Simulation summary

HfTiNbN3 in Imm2, neutral Hf vacancy, 30-atom cell, from the pure elements
functional: LDA
remark: doubtful: it includes the strain energy of another functional's geometry
formation energy: 3.43 eV

bcc iron in Im-3m, (111) surface plane, t_film = 9.0 Å
functional: EAM (force field)
surface energy: 2.00 J/m²
experiment: Fe (δ, Im-3m): mean surface energy = 2.22 J/m² (high temperature, printed temperature unit doubtful)

rhombohedral BTO
functional: GGA-PBE
volume: 13.5 Å³ per atom
experiment: volume = 12.85 Å³/atom (diffraction)

PtCs2H6 in Fm-3m
functional: PET-OMat-S (machine-learned potential)
formation energy: -0.42 eV per atom

BaGe3 in P63/mmc
functional: r2SCAN+D3(BJ)
remark: doubtful: it includes the strain energy of another functional's geometry
formation energy: -0.40 eV per atom

CuAg in R-3m, (11-20) surface plane, t_film = 6.9 Å
functional: r²SCAN
surface energy: 1.18 J/m²

NiPdGe2 in P21/m
functional: GGA-PBEsol
shortest distance between two atoms: 2.327 Å

3C-SiC in F-43m, (110) surface, 6.2 Å film, hydrogen-capped
functional: HSE06@PBE
theoretical smallest direct gap: 3.437 eV
experiment: bulk SiC (3C, F-43m): smallest direct gap = 6.0 eV (298 K)

Al2RhRu in Pm, neutral aluminum-site vacancy (V_Al) (site 6 of 6), supercell size: 24 atoms
functional: GGA-PBE
remark: doubtful
density of states within about 0.4 eV of the Fermi level: 0.589 states/eV per atom

In2Au4Rb in I4/mcm, substitutional strontium on the rubidium site (Sr_Rb), substitution level 1/4
functional: r²SCAN
lattice constant a: 8.862 Å
lattice constant c: 8.375 Å
mean distance from the doped site to its 8 nearest neighbours: 3.326 Å
change in volume per atom: -0.987 %

HfSSe in P3m1, substitutional chlorine on the selenium site (Cl_Se) (site 1 of 4), Cl doping level: 25%
functional: optB88-vdW
remark: doubtful
net spin moment of the cell: 0.171 μB
largest spin moment on one atom: 0.118 μB

Si7C in P-43m, neutral carbon antisite on the silicon site (C_Si) (next to 1 C), 32-atom supercell, Si-rich conditions
functional: GGA-PBE
formation energy: 0.50 eV